yavapaiite-type BaTiP2O8 was studied in r²SCAN, where its formation energy from the elements equals -2.97 eV/atom.
Within r2SCANh, Ba3N6C2 (C2/m, No. 12) is found to have a formation energy from the elements of -0.82 eV/atom.
Within r²SCAN, copper magnesium tin sulfide (Pm, No. 6) (without spin polarization) is found to have a density of 4.45 g cm⁻³, an E_coh of 3.74 eV/atom and a Fermi-level density of states of 0.164 per eV per atom.
Zn4Au3Ru2Sc (R-3m, No. 166) was studied in r²SCAN, where its formation energy from the elements equals -0.26 eV/atom.
Within HSE06, ordered CsHgI2.5Br0.5 (P1, No. 1) is found to have a theoretical Eg of 3.05 eV.
Within GGA-PBE, NbAgRb2Se4 (Fddd, No. 70) is found to have a theoretical Eg (direct) of 1.84 eV.
Within r²SCAN, FeNaS2 (I222, No. 23) is found to have a maximum local magnetic moment of 3.34 Bohr magnetons, a magnetization of 0.00 T and an energetic preference for ferromagnetism over the lowest-lying alternative ordering of -600 meV per magnetic atom.
gallium orthophosphate (Cmm2, No. 35) was studied in r²SCAN, where its formation energy from the elements equals -2.28 eV/atom. Measurements on GaPO4 (trigonal, P3121) find a formation enthalpy of -1413 kJ/mol.
Within r2SCAN+rVV10, AuRb2CsGe4 (Pmmn, No. 59) is found to have a magnetic moment per atom of 0.00 Bohr magnetons per atom.
Ba3V2O8 (R-3m) was studied in GGA-PBE, where its theoretical Eg equals 3.70 eV. Experiment gives it an optical gap of 3.57 eV (powder, diffuse reflectance edge).
MnBiSr3F5 (P4/nmm, No. 129) was studied in r²SCAN, where its magnetic polarization (J = μ_0M) from r2SCAN equals 0.00 T.
Within r2SCAN+rVV10, KSb2Cl7 (Ima2, No. 46) is found to have a theoretical Eg of 3.60 eV.
Ba3Cs2S4 (C2/m, No. 12) was studied in r2SCAN+rVV10, where its formation energy from the elements equals -1.95 eV/atom.
dibarium ferrite (C2/m, No. 12) was studied in r2SCAN+U, where its theoretical Eg equals 2.77 eV.
Within r²SCAN, Sc3Os2Al (P4/mmm) is found to have a G of 71 GPa and a Young modulus of 181 GPa.
Within r2SCAN+rVV10, Ag2HgSnS4 (I-4) is found to have a density of 5.65 g cm⁻³ and an E_coh of 3.15 eV/atom. As measured, Ag2HgSnS4 (orthorhombic) has a density of 5.774 g/cm³ (calculated from lattice parameters, X-ray).